DFT results

crystal	space group	system	lab value	theory	result
Ti2Te3S3	Pm	-	-	r²SCAN+rVV10	G 19 GPa; Young's modulus 49 GPa
Na<sub>2</sub>PdC<sub>2</sub> (sodium palladium carbide)	P-3m1, No. 164	-	smallest direct gap = 2.09 eV (powder, diffuse reflectance)	HSE06 hybrid DFT	calculated VBM–CBM gap 1.54 eV
Rb2Mg2Te3	C2/c	-	-	an optimally tuned hybrid (PBE-based, with a spin-orbit correction)	calculated E<sub>g</sub>^dir − E<sub>g</sub> (optimally tuned hybrid) 0.00 eV
CuMg2GaS4	I-42m	-	-	r2SCAN meta-GGA	largest principal value of the r2SCAN BTE lattice thermal conductivity tensor at 300 K 6.79 W m-1 K-1
Ba3MgRe2O9	P-3m1	-	-	r2SCAN meta-GGA	crystallographic density D<sub>x</sub> 8.00 g/cm3; energy above the lowest-energy combination of other phases 9 meV/atom; cohesive energy per atom 5.78 eV per atom
LaPd<sub>3</sub>Se<sub>4</sub> (lanthanum palladium selenide)	Pm-3n, No. 223	-	-	r2SCAN meta-GGA	phonon-limited resistivity at 300 K along the most conductive direction (r2SCAN, with any spin-orbit correction) 76.91 μΩ·cm
Ti<sub>4</sub>CuO<sub>2</sub> (titanium copper oxide)	Cmcm, No. 63	-	-	r2SCAN meta-GGA	r2SCAN square-wire resistivity ρ (w = 8 nm, T = 300 K, any SOC correction included) 65.1 μΩ·cm; Drude relaxation time at 300 K (r2SCAN, with any spin-orbit correction) 7.0 fs; Ziman resistivity ρ<sub>e</sub>-ph at T = 77 K (r²SCAN plus SOC correction, if any) 9.35 μΩ·cm; plasma energy ħω_p (r2SCAN) 3.07 eV; r2SCAN phonon-limited temperature coefficient of resistivity α at 300 K with any correction for spin-orbit coupling 0.389 % per K; resistivity anisotropy ρ<sub>max</sub>/ρ<sub>min</sub> (r2SCAN, with any spin-orbit correction) 1.66
KRh2P2	I4/mmm	-	-	r2SCAN meta-GGA	plasma energy ħω_p (r2SCAN) 3.51 eV; r2SCAN resistivity of a square wire of width 8 nm at 300 K 27.1 μΩ·cm; Ziman resistivity ρ<sub>e</sub>-ph at T = 77 K (r²SCAN) 2.38 μΩ·cm; r2SCAN Drude scattering time τ at 300 K 20.0 fs; relative temperature coefficient of the electron-phonon resistivity, d(ln ρ)/dT, at 300 K 0.390 % per K; resistivity ratio of the least conductive to the most conductive direction at the r2SCAN level 20.76
Co<sub>2</sub>AlSi (cobalt aluminum silicide)	Fm-3m, No. 225	-	-	r2SCAN meta-GGA	maximum local magnetic moment 0.74 Bohr magnetons; saturation magnetisation μ_0M_s 0.33 T; Fermi-level spin polarization magnitude 56 %; energy change from FM to the most stable non-FM ordering 59 meV per magnetic atom
SnCdSbP	Cc, No. 9	-	-	r²SCAN+rVV10	κ<sub>ph</sub>,a (300 K, r2SCAN BTE) 6.21 W m-1 K-1; BTE-calculated b-direction phonon thermal conductivity κ<sub>ph</sub> at 300 K in r2SCAN 5.86 W m-1 K-1; lattice thermal conductivity κ<sub>L</sub> in the c direction at 300 K from the phonon BTE with the r2SCAN functional 6.12 W m-1 K-1; Λ at κ<sub>cum</sub>/κ<sub>L</sub> = 0.5 (r2SCAN phonon BTE, 300 K) 207.5 nm; r2SCAN-BTE orientationally averaged lattice thermal conductivity at 300 K in the isotopically pure limit 6.27 W m-1 K-1; four-phonon scattering fraction for heat-carrying modes at 300 K from the Boltzmann transport equation with r2SCAN 15.2 %
yttrium indium oxide	I2<sub>1</sub>2<sub>1</sub>2<sub>1</sub>, No. 24	wavelength: 213, thickness: 1000, diameter: 30, bias: 2, gap: HSE06, bands: semilocal	-	HSE06, with r²SCAN's spin-orbit correction	calculated bandgap of the photodiode absorber 3.65 eV
Sc<sub>2</sub>Ti<sub>2</sub>O<sub>7</sub> (scandium titanium oxide)	Fd-3m, No. 227	-	-	r2SCAN meta-GGA	net magnetization 0.00 μB/atom
Ga<sub>2</sub>MoO<sub>6</sub> (gallium molybdenum oxide)	P4<sub>2</sub>/mnm, No. 136	-	-	r²SCAN+rVV10	crystallographic density D<sub>x</sub> 5.97 g/cm3; energy above the lowest-energy combination of other phases 53 meV/atom; cohesive energy per atom 5.31 eV per atom
TlTeSe<sub>2</sub>	P-1, No. 2	-	-	HSE06+D3	formation energy from the elements -0.12 eV per atom
NbCsSBr<sub>4</sub>	C2, No. 5	-	-	r2SCAN meta-GGA	calculated VBM–CBM gap 2.10 eV
monocalcium aluminate	P2<sub>1</sub>, No. 4	-	-	r²SCAN+rVV10	G 50 GPa; Young's modulus 125 GPa
ordered Mg<sub>0.5</sub>Hg<sub>0.5</sub>Te	R3m, No. 160	temperature: 300	-	Boltzmann equation in the hybrid HSE06	orientationally averaged κ<sub>ph</sub> at T = 300 K from the BTE with HSE06 force constants 2.53 W m-1 K-1; lowest principal lattice thermal conductivity (LTC) at 300 K from an HSE06 phonon BTE calculation 2.03 W m-1 K-1; ratio of maximum to minimum directional lattice thermal conductivity at 300 K from the Boltzmann transport equation with HSE06 1.36; average fractional linewidth Γ/ω at T = 300 K from the HSE06 phonon BTE 3.99 %; ratio of coherences' conductivity κ<sub>C</sub> to total lattice thermal conductivity at 300 K (Boltzmann equation, HSE06) 2.78 %
Mn3Al2B2	Cmmm	(010) surface	-	r2SCAN meta-GGA	surface energy σ 1.80 J/m²
Sc5Bi4Te	I4/m	-	-	r²SCAN+rVV10	formation energy from the elements -0.96 eV per atom
NdRhGe3	I4mm	(110) surface	-	r2SCAN meta-GGA	electron work function 4.09 eV
ScNaSi<sub>2</sub>O<sub>6</sub>	C2/c, No. 15	-	-	r2SCAN meta-GGA	crystallographic density D<sub>x</sub> 3.21 g/cm3; energy above the lowest-energy combination of other phases -32 meV/atom; cohesive energy per atom 6.31 eV per atom
KNaTiO3	C2/c	-	-	r²SCAN+rVV10	crystallographic density D<sub>x</sub> 3.12 g/cm3; energy above the lowest-energy combination of other phases -14 meV/atom; cohesive energy per atom 5.30 eV per atom
Mg<sub>2</sub>Si<sub>3</sub>O<sub>8</sub>	C2/m, No. 12	-	-	r²SCAN+rVV10	G 88 GPa; Young's modulus 230 GPa
Ca<sub>3</sub>Ti<sub>2</sub>O<sub>7</sub> (calcium titanium oxide)	Cmc2<sub>1</sub>, No. 36	-	-	r2SCAN meta-GGA	κ<sub>ph</sub>,a (300 K, r2SCAN BTE) 3.28 W m-1 K-1; BTE-calculated b-direction phonon thermal conductivity κ<sub>ph</sub> at 300 K in r2SCAN 3.55 W m-1 K-1; lattice thermal conductivity κ<sub>L</sub> in the c direction at 300 K from the phonon BTE with the r2SCAN functional 3.63 W m-1 K-1; Λ at κ<sub>cum</sub>/κ<sub>L</sub> = 0.5 (r2SCAN phonon BTE, 300 K) 16.3 nm; r2SCAN-BTE orientationally averaged lattice thermal conductivity at 300 K in the isotopically pure limit 3.49 W m-1 K-1; four-phonon scattering fraction for heat-carrying modes at 300 K from the Boltzmann transport equation with r2SCAN 8.5 %
V<sub>4</sub>O<sub>7</sub>F<sub>5</sub>	P1, No. 1	-	-	r²SCAN+U	formation energy from the elements -2.57 eV per atom
SrCaZn	Pnma	spin-orbit: if heavy	-	phonons alone in r²SCAN, at 300 K	intrinsic (phonon-limited) resistivity ρ<sub>e</sub>-ph at T = 300 K (r²SCAN plus SOC correction, if any) 44.21 μΩ·cm; conduction-electron mean free path at 300 K calculated with r2SCAN plus any correction for spin-orbit interaction 5.0 nm
Bi<sub>2</sub>LuO<sub>4</sub>Br	P4/mmm, No. 123	-	-	the Bethe-Salpeter equation for an X-ray absorption spectrum (on r²SCAN's bands)	Bethe–Salpeter O 1s photoabsorption cross section at the lowest-energy peak 2.07 Mb
Ca2CoO3	Immm	(110) surface	-	r²SCAN+rVV10	surface energy σ 1.03 J/m²
Nd<sub>2</sub>Ga<sub>2</sub>Ge (neodymium gallium germanide)	Cmcm, No. 63	-	-	r2SCAN meta-GGA	crystallographic density D<sub>x</sub> 7.09 g/cm3; energy above the lowest-energy combination of other phases -1 meV/atom; DOS at E<sub>F</sub> 0.38 per eV per atom
ordered ZnSe<sub>0.2</sub>S<sub>0.8</sub>	I-4, No. 82	-	-	r²SCAN+rVV10	G 34 GPa; Young's modulus 90 GPa
Cu<sub>7</sub>Ag<sub>3</sub> intermetallic	P4/mmm, No. 123	-	-	r²SCAN+rVV10	crystallographic density D<sub>x</sub> 9.81 g/cm3; energy above the lowest-energy combination of other phases 50 meV/atom; cohesive energy per atom 3.79 eV per atom; DOS at E<sub>F</sub> 0.29 per eV per atom
Y<sub>5</sub>Os<sub>2</sub>O<sub>12</sub> (yttrium osmium oxide)	C2/m, No. 12	-	-	r2SCAN meta-GGA	crystallographic density D<sub>x</sub> 6.79 g/cm3; energy above the lowest-energy combination of other phases 7 meV/atom; cohesive energy per atom 6.71 eV per atom